Crystal; Symmetry; System; experimental value; Theory; Remark; Result
cristobalite-type BPO₄; -; Si on the B site (Si_B), substituted fraction x = 1/5; -; r²SCAN; -; "net spin moment of the cell 1 μB; largest spin moment on one atom 0.260 μB"
O3-NaCoO2; R-3m; (11-20) surface, 7.2 Å film; -; r2SCAN+rVV10; -; surface energy 2.3 J/m2
CdP₂SnS₆; R3̄, #148; -; -; HSE06@PBE; -; calculated smallest direct gap 2.146 eV
InAlO₃; P6₃/mmc, #194; -; -; PBE; -; "lattice constant a 3.286 Å; lattice constant c 12.03 Å"
PbBr₂; P3m1, #156; free-standing 2D crystal, 2-layer slab; -; rVV10; -; electron affinity 4.6 eV
ordered Ga₀.₅Al₀.₅Sb; Pm, #6; neutral interstitial Li atom (Liᵢ), 24-atom supercell, referenced to the pure elements; -; PET-MAD-S 1.6 (machine-learned potential); -; formation energy -0.6 eV
ordered In₀.₅Sc₀.₅N; Cm, #8; (010) slab, 8.9 Å thick layer; -; PBEsol; -; electron affinity 3.3 eV
ordered Hf₀.₅Zr₀.₅O₂; I4₁/a, #88; (110) slab, 5.4 Å thick layer; -; HSE06@PBE; -; ionization energy 6.4 eV
Ca₂Zn₂S₃Se; P3m1, #156; (112̄0) slab, 6.3 Å thick layer; -; LDA; -; calculated band gap 2.2 eV
IrRhAl₂; P4/mmm, #123; (110) slab, 8.4 Å thick layer; -; LDA; -; density of states within about 0.2 eV of the Fermi level 0.434 states/eV per atom
ordered W₀.₅Mo₀.₅S₂; Cm, #8; free-standing 2D crystal, 1 ML; -; HSE06; -; ionization energy 6.2 eV
MnFe₃; Cmmm, #65; (010) slab, 4.0 Å thick layer; -; MEAM (force field); -; surface energy 2.1 J/m2
In2WO6; P42/mnm; (001) surface, 9.6 Å film; -; HSE06; -; electron affinity 3.0 eV
TaMoSe4; Cm; sheet, 2 layers; -; LDA (VWN); -; density of states within about 0.2 eV of the Fermi level 0.601 states/eV per atom
PbBrI; R3m, #160; free-standing 2D crystal, 1 ML; -; HSE06@PBE; -; calculated band gap 3.5 eV
Zr₂Hf₄C₅N; C2, #5; -; -; r²SCAN; -; formation energy -1.3 eV/atom
Ta2O5; Pmmn; (010) surface, 19.5 Å film; bulk Ta2O5 (Amm2): band gap = 4.0 eV (powder, diffuse reflectance); PBEsol; -; calculated smallest direct gap 2.029 eV
ScVSiGe; Pmc2₁, #26; -; -; PET-OMAD-S (machine-learned potential); -; lowest optical phonon at the zone centre (negative if imaginary) 114.3 cm⁻¹
zinc blende CdTe; -; neutral Cd self-interstitial (Cdᵢ), calculated in a cell of 32 atoms; -; PBE0@PBE; -; calculated gap between filled and empty levels 0.943 eV
HfZr₂Ti₃H₆; Pm, #6; -; -; PBE; -; "mean distance from Zr to its 4 nearest neighbours 2.022 Å; mean distance from Hf to its 4 nearest neighbours 1.991 Å"
Mg3Zn2CdTe6; P31m; -; -; PET-OMat-S (machine-learned potential); -; volume 33 Å³/atom
moganite (SiO2); C2/c; (001) surface, 3.4 Å film; SiO2 (amorphous): electron affinity = 0.9 eV (298 K); PBEsol; -; electron affinity 3.7 eV
GaAl₂N₃; Cmc2₁, #36; -; GaAl2N3 (alloy, P63mc): band gap = 4.87 eV (film, optical transmittance and reflectance); HSE06@PBE; -; "calculated widest gap near the Fermi level 4.400 eV; calculated gap between filled and empty levels 4.400 eV"
Al₆PAs₅; Pm, #6; -; -; PBE+D3(BJ); doubtful: it includes the strain energy of another functional's geometry; formation energy -0.4 eV/atom
L12 AuCu3; Pm-3m; (111) surface, 8.6 Å film; -; PET-MAD-S 1.6 (machine-learned potential); -; surface energy 1.3 J/m2
B1 YBi; -; (001) slab, 12.5 Å thick layer; -; WC; -; density of states within about 0.2 eV of the Fermi level 0.140 states/eV per atom
NaNCO; R3m, #160; (112̄0) slab, 5.2 Å thick layer; -; HSE06@PBE; -; calculated smallest direct gap 5.694 eV
MnMoO4; P2/c; -; MnMoO4 (C2/m): formation enthalpy = -284.8 kcal/mol (298 K, solution calorimetry); r²SCAN; "not the ground state; doubtful: it includes the strain energy of another functional's geometry"; formation energy -2.0 eV/atom
AlInGa₂Sb₃As; Pm, #6; -; -; PBEsol; -; "density 5.232 g/cm³; mean distance to the nearest neighbour 2.594 Å; lattice constant a 7.102 Å; lattice constant b 4.314 Å; lattice constant c 7.473 Å; β of the conventional cell 90.02 °"
Fe₂Co₃Ni₃; P4̄m2, #115; -; -; EAM (force field); -; "shear modulus (Hill average) 60.31 GPa; Young's modulus (Hill average) 160.7 GPa; elastic constant C11 193.2 GPa; elastic constant C12 143.6 GPa; elastic constant C13 143.1 GPa; elastic constant C33 193.0 GPa"
ZrSiC₂; P6₃mc, #186; (101̄0) slab, 8.8 Å thick layer; -; PBE; -; ionization energy 4.2 eV
Si₂GeO₆; C2, #5; -; -; PBEsol; -; "highest zone-centre vibration of the computed cell 1098 cm⁻¹; energy of mixing from SiO2 and GeO2 in the P3121 structure 10.20 meV/atom"